Calculated properties

triclinic Ir$_{7}$SnCuBi$_{4}$Te$_{2}$Se$_{9}$ [P1], temperature: 300 by Boltzmann equation in PET-MAD, on a structure that the potential relaxed and DFT didn't -> relative coherence contribution to the lattice thermal conductivity at 300 K (BTE, machine-learned potential) 6.27 %, fractional four-phonon scattering rate Γ$_{4}$/Γ$_{tot}$ of heat-carrying phonons at 300 K from the Boltzmann transport equation (BTE) using an ML interatomic potential 9.9 %, cutoff MFP giving half of the total lattice thermal conductivity at 300 K by the BTE with a machine-learned force field 67.7 nm, a-axis lattice thermal conductivity at 300 K (BTE, machine-learned potential) 2.82 W/mK, b-axis lattice thermal conductivity at 300 K (machine-learned interatomic potential, phonon BTE) 2.93 W/mK, lattice thermal conductivity along the c axis at 300 K (BTE, MLIP) 2.76 W/mK
trigonal SnCo$_{2}$Hf$_{2}$Sb [P321] by r²SCAN -> modulus of elasticity in shear 72 GPa, elastic modulus 186 GPa
(10-10) trigonal AlLaTeO$_{6}$ surface [P312] by r²SCAN -> E$_{surf}$ 1.30 J/m²
(10-14) hexagonal AlGaY surface [P6$_{3}$/mmc] by r²SCAN -> work function φ 3.65 eV
chalcopyrite In$_{0.5}$Ga$_{0.5}$P by r2SCAN+rVV10 -> calculated direct band gap 1.64 eV; vs measured: In0.5Ga0.5P (alloy, F-43m): band gap 1.92 eV (298 K, totally disordered alloy, near 1:1 Ga:In)
hexagonal tungsten disulfide [P6$_{3}$/mmc] by HSE06+D3 (remark: without LO-TO splitting) -> highest phonon wavenumber at q = 0 (without LO–TO splitting) 471 cm⁻¹; vs measured: highest zone-centre phonon 438 cm⁻¹ (at 300 K, by infrared reflectance, on a pressed pellet)
tetragonal V$_{3}$B$_{4}$ [P-4m2] by phonons alone in r2SCAN, at 300 K -> electron λ$_{mfp}$ (300 K, r2SCAN) 12.8 nm
Ag2InGaTe4 [I-42m], temperature: 300 by Boltzmann equation in PET-MAD, on a structure that the potential relaxed and DFT didn't -> isotropic average of the lattice thermal conductivity κ$_{l}$ at 300 K from MLP-based BTE calculations 2.15 W/mK, lattice thermal conductivity along the most conductive direction at 300 K from the Boltzmann transport equation with a machine-learned potential 2.25 W/mK, smallest eigenvalue of κ$_{lat}$ (ML potential, phonon BTE, T = 300 K) 1.96 W/mK, highest-to-lowest directional ratio of lattice thermal conductivity κ$_{l}$ at 300 K obtained by solving the BTE with a machine learning potential (MLP) 1.15, MLIP-BTE average κ$_{lat}$ at 300 K with no isotope scattering 2.16 W/mK, average phonon broadening relative to mode frequency at 300 K from the BTE with a machine-learning force field 3.44 %
rhombohedral ordered Hg$_{0.2}$Cd$_{0.8}$Te [R3m] by r2SCAN+rVV10 -> V/N 34.6 Å³ per atom
orthorhombic cesium stannate [Cmcm] by r²SCAN -> formation energy -1.75 eV/atom
monoclinic Sn$_{2}$BeZnCs$_{4}$Te$_{8}$ [Cc] by r2SCAN+rVV10 -> r2SCAN-BTE κ$_{l}$ ∥ a at 300 K 0.35 W/mK, b-axis lattice thermal conductivity at 300 K from the Boltzmann transport equation with r2SCAN 0.34 W/mK, κ$_{ph}$ ∥ c (300 K, BTE, r2SCAN) 0.20 W/mK, cutoff MFP giving half of the total lattice thermal conductivity at 300 K by the BTE with the r2SCAN meta-GGA 14.2 nm, Tr(κ$_{L}$)/3 of the isotopically pure material at 300 K (BTE, r2SCAN functional) 0.29 W/mK, fractional four-phonon contribution to the inverse lifetime of heat-carrying phonons at 300 K from Boltzmann transport theory at the r2SCAN level 20.1 %
cubic Hf$_{4}$SrBa$_{3}$O$_{12}$ [Im-3m] by r²SCAN (remark: without LO-TO splitting) -> highest phonon wavenumber at q = 0 (without LO–TO splitting) 800 cm⁻¹